{"compound": "Ba2 O5 Sc2", "space_group": "Pbam, No. 55", "system": "at 4 GPa", "method": "r²SCAN", "atomic volume [Å³/atom]": 15}
{"compound": "ordered Ga₀.₈Al₀.₂Sb", "space_group": "Cm, No. 8", "system": "-1.6% biaxial strain in the (11-20) plane", "method": "GGA-PBEsol", "atomic volume [Å³/atom]": 28}
{"compound": "Nd2 Ni1 O4", "space_group": "I4/mmm, No. 139", "method": "HSE", "remark": "doubtful: the run may have ended in a false, metastable or unconverged electronic or spin state", "calculated band-gap energy [eV]": 0.0}
{"compound": "Au8Ag", "space_group": "I4/mmm", "system": "-0.5% uniaxial strain along [110]", "method": "PET-OMat-S (machine-learned potential)", "remark": "doubtful: it relaxed to a cell whose proportions differ from the given one's by over 8%", "atomic volume [Å³/atom]": 18}
{"compound": "Sc2S3", "space_group": "Fddd", "system": "+2.4% biaxial strain in the (001) plane, other dimensions held", "method": "HSE", "calculated band-gap energy [eV]": 2.1, "measured": "unstrained Sc2S3 (Fddd): band gap 2.8 eV"}
{"compound": "Ce1 Co1 Si1", "space_group": "P4/nmm, No. 129", "system": "+1.5% uniaxial strain along [001]", "method": "LDA (VWN)", "net magnetization [μB/atom]": 0.0}
{"compound": "Mo3 Nb4 V2", "space_group": "P3̄m1, No. 164", "method": "HSE", "density of states N(E) averaged over approximately EF ± 0.2 eV [states/eV per atom]": 0.730}
{"compound": "Ir2 Ta3 Zr3", "space_group": "Pmm2, No. 25", "method": "PET-MAD-S 1.6 (machine-learned potential)", "atomic volume [Å³/atom]": 18}
{"compound": "Be2 N3 Sb1", "space_group": "Cmc2₁, No. 36", "method": "PET-OMat-S (machine-learned potential)", "remark": "without LO-TO splitting", "highest phonon wavenumber at q = 0 (without LO–TO splitting) [cm⁻¹]": 748}
{"compound": "Ag3 Al1 Cu1 Ti1", "space_group": "Amm2, No. 38", "method": "revTPSS", "density of states N(E) averaged over approximately EF ± 0.2 eV [states/eV per atom]": 0.366}
{"compound": "Mo2 Ta3 W3", "space_group": "Cmm2, No. 35", "method": "r2SCAN+SOC", "calculated band-gap energy [eV]": 0.0}
{"compound": "MgIn7La4Pt2Li2", "space_group": "P1", "method": "GGA-PBEsol", "density of states N(E) averaged over approximately EF ± 0.4 eV [states/eV per atom]": 0.628}
{"compound": "RbLiAg2Te2", "space_group": "P-3m1", "method": "r²SCAN", "ΔEf [eV/atom]": -0.7}
{"compound": "Mg2 O7 Sr1 Ti2", "space_group": "Cm, No. 8", "system": "Cm order with 50% unlike pairs", "method": "DFT-LDA", "remark": "doubtful: it includes the strain energy of another functional's geometry", "ΔEf [eV/atom]": -3.4}
{"compound": "Co2 Cu1 Pd2", "space_group": "I4mm, No. 107", "method": "r²SCAN", "atomic volume [Å³/atom]": 13}
{"compound": "Hg1 Se2 Te1", "space_group": "C2/m, No. 12", "method": "vdW-DF3-opt2", "remark": "doubtful: the gap is so narrow that the bands may be inverted", "hole effective mass mh* harmonically averaged over directions [mₑ]": 0.343}
{"compound": "Mg2CdZnTe4", "space_group": "Cm", "method": "DFT-LDA", "calculated minimum vertical band gap [eV]": 1.311}
{"compound": "Nb1 Re2 S2 Se4", "space_group": "P3m1, No. 156", "method": "BEEF-vdW", "ΔEf [eV/atom]": -0.4}
{"compound": "Mn3 Pb3 Se5 Te1", "space_group": "P3m1, No. 156", "method": "GGA-PBEsol", "density of states N(E) averaged over approximately EF ± 0.4 eV [states/eV per atom]": 0.267, "spin polarisation in the vicinity of the Fermi level [%]": -12.21, "maximum atom-resolved spin moment [μ_B]": 4.253}
{"compound": "Hf2 Nb1 Se2 Te4", "space_group": "P3m1, No. 156", "system": "+4.5% biaxial strain in the (0001) plane, other dimensions held", "method": "r2SCAN+D3(BJ)", "⟨dNN⟩ [Å]": 2.815, "shortest Hf–X distance (X in the first shell) [Å]": 2.713, "longest Hf–neighbour distance in the first coordination sphere [Å]": 2.879}
{"compound": "Bi2 Ga2 Te5", "space_group": "P3̄m1, No. 164", "method": "LAK", "calculated band-gap energy [eV]": 0.0}
{"compound": "Pb2 Sr1 Te3", "space_group": "P3̄m1, No. 164", "method": "WC", "optical absorption threshold at 10 per micron [eV]": 1.801, "optical reflectivity at a wavelength of 589 nm [%]": 52.00, "refractive index at 589 nm": 5.787, "imaginary refractive index (589 nm)": 1.472, "refractive index at 193 nm": 1.174, "imaginary refractive index (193 nm)": 1.385}
{"compound": "Ge1 P2 Zn1", "space_group": "Pmm2, No. 25", "method": "GGA-PBEsol", "median of the energy distribution of optical transitions [eV]": 3.865, "ΔE relative to the I4̄2d configuration [meV atom⁻¹]": 25.07}
{"compound": "Ag2 Li7", "space_group": "P3̄1m, No. 162", "method": "GGA-PBEsol", "frequency of the lowest Γ-point optical mode (negative values denote imaginary frequencies) [cm⁻¹]": 81.66}
{"compound": "Cu1 Ga1 U1", "space_group": "P6₃/mmc, No. 194", "method": "r²SCAN", "net magnetization [μB/atom]": 1.0}
{"compound": "Ni1 O1", "space_group": "Fm3̄m, No. 225", "method": "r2SCAN+rVV10", "remark": "doubtful", "Voigt–Reuss–Hill shear modulus [GPa]": 102.1, "Hill-averaged Young's modulus [GPa]": 265.9, "maximum atom-resolved spin moment [μ_B]": 1.693, "νH": 0.302, "measured": "shear modulus 84 GPa (298 K, fully dense), Young's modulus 220 GPa (298 K, fully dense), ordered moment 1.9 μB (rhombohedrally distorted rocksalt, antiferromagnetic, for Ni, 7.7 K, neutron powder diffraction), Poisson's ratio 0.28 (single crystal, 298 K)"}
{"compound": "Co2 Fe1 Ni1", "space_group": "P4/mmm, No. 123", "system": "on the lattice of WCo2Ni", "method": "PBEsol+DMFT", "largest persistent d-electron local moment in the paramagnet [μ_B]": 2.287, "largest instantaneous d-shell moment m_inst [μ_B]": 2.617}
{"compound": "Fe1 Hf1 Li1 O6 Zr1", "space_group": "R3, No. 146", "method": "HSE", "net magnetization [μB/atom]": 0.5}
{"compound": "K2 O1", "space_group": "P4₂/mnm, No. 136", "method": "QSGW", "calculated band-gap energy [eV]": 3.8}
{"compound": "MnCo2Sn", "space_group": "Fm-3m", "system": "+1.5% biaxial strain in the (111) plane, other dimensions held", "method": "BLYP", "net magnetization [μB/atom]": 1.3, "measured": "unstrained MnCo2Sn (Fm-3m): saturation moment per atom 1.27 μB"}
{"compound": "Ge4 Ni1 Pd2", "space_group": "R3̄m, No. 166", "method": "GGA-PBEsol", "atomic volume [Å³/atom]": 16}
{"compound": "PbS", "space_group": "Pm-3m", "method": "GGA-PBEsol", "atomic volume [Å³/atom]": 23, "measured": "PbS (Fm-3m): volume 25.86 Å³/atom (120 K, diffraction)"}